Calculated properties

## DyCd2 intermetallic [P6/mmm], (11-20) surface, 4.9 Å slab
PBEsol results
spin polarization near EF: -55.40 %
largest atomic spin magnetic moment: 4.665 Bohr magnetons

## PtNi12Sb3 [P4/mmm], Co substituting for Ni (site 5 of 5), 8.33% Co
r²SCAN results
spin polarization near EF: -33.69 %
total spin magnetic moment of the cell: 3.629 Bohr magnetons
largest atomic spin magnetic moment: 1.313 Bohr magnetons

## nickel copper sulfide Ni3CuS8 [R-3], Zn substitutional on Ni (Zn_{Ni}), 1 of 6 replaced
r²SCAN results
spin polarization near EF: 43.71 %
total spin magnetic moment of the cell: 8 Bohr magnetons
largest atomic spin magnetic moment: 1.301 Bohr magnetons

## cubic perovskite BaMoO3 [Pm-3m], Mn substituting for Mo, 1 in 8
PBEsol results
remark: doubtful
spin polarization near EF: 10.10 %

## CrInFBr2 [P4/mmm], neutral In-on-Cr antisite defect (In_{Cr}), 30 atoms per supercell
r²SCAN results
remark: doubtful: the average over energy may be far from the value at the Fermi level itself, and can even change the other way
spin polarization near EF: 73.64 %

## LaY2Fe8Ni [R3m]
BEEF-vdW results
spin polarization near EF: -53.39 %
largest atomic spin magnetic moment: 2.495 Bohr magnetons

## MgPt2Ni intermetallic [I4/mmm], (100) surface, 7.8 Å slab
PBEsol results
remark: doubtful
spin polarization near EF: -40.44 %

## hafnium niobium titanium oxide HfNb2TiO8 [C2]
vdW-DF-C09 results
remark: doubtful
spin polarization near EF: 44.66 %

## PtNi2Cu3 [Cm], neutral Pt-on-Cu antisite (site 3 of 3), 36-atom cell
r²SCAN results
remark: doubtful
spin polarization near EF: -47.04 %

## Bi2Eu3S4F4 [I4/mmm], 2D sheet, 1-layer slab
HSE06+D3(BJ) results
spin polarization near EF: 75.65 %
largest atomic spin magnetic moment: 6.875 Bohr magnetons

## calcium lanthanum chromium oxide CaLa2CrO6 [R-3], Al substitutional on Cr (Al_{Cr}), 1 of 4 replaced
r²SCAN results
spin polarization near EF: 99.72 %
total spin magnetic moment of the cell: 5 Bohr magnetons
largest atomic spin magnetic moment: 1.524 Bohr magnetons

## rock-salt GdP(001) surface, 11.3 Å slab
HSE06 results
remark: doubtful
spin polarization near EF: 68.42 %

## barium iron rhodium phosphide BaFeRhP2 [I-4m2], (100) surface, 3.8 Å slab
r²SCAN results
remark: doubtful
spin polarization near EF: -21.83 %

## PtNiCu2 intermetallic [I-4m2], Co substitutional on Cu (Co_{Cu}) (site 1 of 2), 6.25% Co-doped
r²SCAN results
spin polarization near EF: -52.15 %
largest atomic spin magnetic moment: 2.041 Bohr magnetons

## CaTi2O4-type Fe3O4, Ir substitutional on Fe (Ir_{Fe}) (site 1 of 2), 1 of 18 replaced
r²SCAN results
remark: not the ground state; doubtful: the cells may differ in a second way, such as a distortion that only some of them made, so their differences needn't come from the stated change
spin polarization near EF: -78.31 %
total spin magnetic moment of the cell: 78.99 Bohr magnetons
largest atomic spin magnetic moment: 3.945 Bohr magnetons

## Ti2Co3Al2 intermetallic [R3m]
r²SCAN results
remark: doubtful: two programs disagree under PBEsol
spin polarization near EF: -8.06 %

## Y2CoAl [P4/mmm], (110) surface, 4.8 Å film
PBEsol results
remark: doubtful
spin polarization near EF: -21.46 %

## TiCu5 intermetallic [F-43m], vanadium substitutional on Ti, 1 of 4 replaced
r²SCAN results
spin polarization near EF: 3.94 %
largest atomic spin magnetic moment: 2.318 Bohr magnetons

## Co2NiAl4 intermetallic [R3m], (11-20) surface, 4.1 Å slab
PBEsol results
remark: doubtful
spin polarization near EF: -31.88 %

## InTi2N MAX phase, Gd substitutional on In (Gd_{In}), 1 of 8 replaced
r²SCAN results
spin polarization near EF: 3.51 %
total spin magnetic moment of the cell: 10.1 Bohr magnetons
largest atomic spin magnetic moment: 7.076 Bohr magnetons

## calcium iridium oxide Ca5Ir3O12 [P-62m], Co substitutional on Ir (Co_{Ir}), 1 of 6 replaced
PBEsol results
spin polarization near EF: -4.72 %
total spin magnetic moment of the cell: 0.861 Bohr magnetons
largest atomic spin magnetic moment: 2.167 Bohr magnetons

## CaCuO2 [P4/mmm], Ni substituting for Cu, 1 in 8
r²SCAN results
remark: doubtful
spin polarization near EF: -19.49 %
total spin magnetic moment of the cell: 0.976 Bohr magnetons
largest atomic spin magnetic moment: 0.512 Bohr magnetons

## barium ruthenium oxide BaRuO3 [P63mc], Fe substitutional on Ru (Fe_{Ru}), 25% Fe-doped
LAK results
spin polarization near EF: -71.10 %
total spin magnetic moment of the cell: 5.991 Bohr magnetons
largest atomic spin magnetic moment: 1.622 Bohr magnetons

## spinel VMg2O4, Ag substitutional on vanadium (Ag_{V}), 1 of 4 replaced
r²SCAN results
remark: doubtful
spin polarization near EF: 5.05 %
total spin magnetic moment of the cell: 1.94 Bohr magnetons

## vanadium tin sulfide VSnS4 [Pmn21], 2D sheet, 2L
r2SCAN+D3(BJ) results
spin polarization near EF: 94.45 %
largest atomic spin magnetic moment: 1.138 Bohr magnetons

## MoTa2S5Se, neutral Ta vacancy defect (Vac_{Ta}) in a sheet, 36 atoms per supercell
HSE06 results
spin polarization near EF: -6.45 %
total spin magnetic moment of the cell: 3 Bohr magnetons
largest atomic spin magnetic moment: 1.118 Bohr magnetons

## DyCuAs2 [P4/nmm]
BEEF-vdW results
spin polarization near EF: -63.16 %
largest atomic spin magnetic moment: 4.604 Bohr magnetons
lab value: ordered moment 10 μB (ZrCuSi2 type, for Dy, 2.5 K, neutron powder diffraction)

## Hf3ZrFe4 intermetallic [P4/mmm], (110) surface, 8.8 Å slab
PBEsol results
spin polarization near EF: -47.11 %
largest atomic spin magnetic moment: 1.039 Bohr magnetons

## strontium iridium oxide Sr2Ir3O8 [C2/m], S substitutional on O (S_{O}) (site 3 of 3), 1 of 16 replaced
r²SCAN results
spin polarization near EF: -14.58 %
total spin magnetic moment of the cell: 2.369 Bohr magnetons
largest atomic spin magnetic moment: 0.532 Bohr magnetons

## BiNiF6 [R-3], Zn substituting for Ni, 1 in 4
LDA results
remark: doubtful
spin polarization near EF: 30.67 %
total spin magnetic moment of the cell: 2.055 Bohr magnetons

## calcium titanium oxide CaTi2O4 [Cmcm], Fe substitutional on Ca (Fe_{Ca}), 1 of 6 replaced
r²SCAN results
spin polarization near EF: -10.55 %
total spin magnetic moment of the cell: 3.931 Bohr magnetons
largest atomic spin magnetic moment: 3.265 Bohr magnetons

## Pt2V2SSe7 [Pm]
r²SCAN results
spin polarization near EF: 53.98 %
largest atomic spin magnetic moment: 1.288 Bohr magnetons